According to PET-OMAD-S (machine-learned potential), SrAl2PbO6 [P4/mmm, tetragonal] (at 12 GPa) has a volume of 10 Å³/atom. At the MACE-MPA-0 (machine-learned potential) level, TaP4 [P4/mmm, tetragonal] shows a volume of 17 Å³/atom. At the vdW-DF level, KTaO3 [Pm-3m] shows a volume of 13 Å³/atom. Experimentally, it has a volume of 12.69 Å³/atom (298 K, diffraction). At the PBE level, Ba2ZrTaO6 [P4/mmm, tetragonal] (+2% uniaxial strain along [100]) shows a volume of 15 Å³/atom. According to r2SCAN, PbCd2SeTe2 [Cm, monoclinic] has a volume of 35 Å³/atom. According to rev-vdW-DF2, Ge2SbGaTe5 [P3m1] has a volume of 28 Å³/atom. According to PBE+D4, MgH4ZnO4 [P2/m, monoclinic] has a volume of 8 Å³/atom. At the PBE level, Co3O4 [Fd-3m, cubic] (remark: not the ground state) shows a volume of 9 Å³/atom. In experiments on Co3O4 (Fd-3m), the volume is 9.43 Å³/atom (296 K, diffraction). At the PBE level, ZnIn2SnO6 [P-6m2, hexagonal] (at 3 GPa) shows a volume of 13 Å³/atom. According to PW91, ZrS2 [P4_2/nmc, tetragonal] has a volume of 21 Å³/atom. According to PBE, Hf2Ti3N5 [R-3m] (+1% biaxial strain in the (0001) plane) has a volume of 11 Å³/atom. At the MACE-MPA-0 (machine-learned potential) level, BaNbIr6Si4 [P6/mmm, hexagonal] shows a volume of 16 Å³/atom. According to PET-OMat-S (machine-learned potential), Cu2Al2SbPCl2 [C2] (+0.8% biaxial strain in the (100) plane) has a volume of 26 Å³/atom. At the MACE-MPA-0+D3(BJ) (machine-learned potential) level, MgCd2ZnSe4 [P3m1] shows a volume of 27 Å³/atom. At the PET-MAD-S 1.6+D3(BJ) (machine-learned potential) level, Ag2PtF6 [P-3m1, trigonal] shows a volume of 13 Å³/atom. According to PBEsol, Hg2TeS [Ima2, orthorhombic] has a volume of 25 Å³/atom. According to MACE-MPA-0 (machine-learned potential), alpha-MnTe [P6_3/mmc, hexagonal] (-1% uniaxial strain along [1-100]) has a volume of 24 Å³/atom. Measurements on unstrained MnTe (P63/mmc) find a volume of 25.70 Å³/atom (300 K, diffraction). At the PBEsol level, MgLaScO4 [I4mm, tetragonal] shows a volume of 12 Å³/atom. According to PET-MAD-S 1.6 (machine-learned potential), InAl2As3 [P3m1, trigonal] has a volume of 25 Å³/atom. According to PBE, TiSiO4 [F-43m] (remark: doubtful) has a volume of 21 Å³/atom. According to PBEsol, PtNiAl3 [P3m1, trigonal] (at 8 GPa) has a volume of 14 Å³/atom. At the RPBE level, In2AlN3 [Cmc2_1, orthorhombic] (-2% uniaxial strain along [010]) shows a volume of 14 Å³/atom. At the PBEsol level, IrRhAl [Pmmm, orthorhombic] shows a volume of 16 Å³/atom. According to GFN1-xTB (tight binding), Ti4CN3 [Cmmm] (+2.4% uniaxial strain along [001]) has a volume of 9 Å³/atom. According to r2SCAN, WAl4 [Cm, monoclinic] (-0.5% uniaxial strain along [001]) has a volume of 16 Å³/atom. At the GFN1-xTB (tight binding) level, WTi2VS8 [Cmm2, orthorhombic] (+1.2% biaxial strain in the (001) plane) (remark: doubtful: it relaxed to a cell whose proportions differ from the given one's by over 8%) shows a volume of 19 Å³/atom. At the r²SCAN+rVV10 level, In5SbSe2Te7 [P3m1, trigonal] shows a volume of 30 Å³/atom. At the PET-OMAD-S (machine-learned potential) level, Cd3HgTe4 [P-43m] (at 8 GPa) shows a volume of 30 Å³/atom. According to PET-MAD-S 1.6+D3(BJ) (machine-learned potential), HfSi3O8 [P2/m, monoclinic] has a volume of 9 Å³/atom. At the MACE-MPA-0 (machine-learned potential) level, Hg2O [Pn-3m, cubic] (at 0.5 GPa) shows a volume of 24 Å³/atom. At the PBEsol level, Sc3CoB2C2 [Imm2, orthorhombic] shows a volume of 12 Å³/atom. At the EDIP (force field) level, SiC [P3m1, trigonal] (-1.5% biaxial strain in the (10-10) plane) shows a volume of 10 Å³/atom. In the lab, unstrained SiC (24-layer polytype, R3m) shows a volume of 10.37 Å³/atom (diffraction).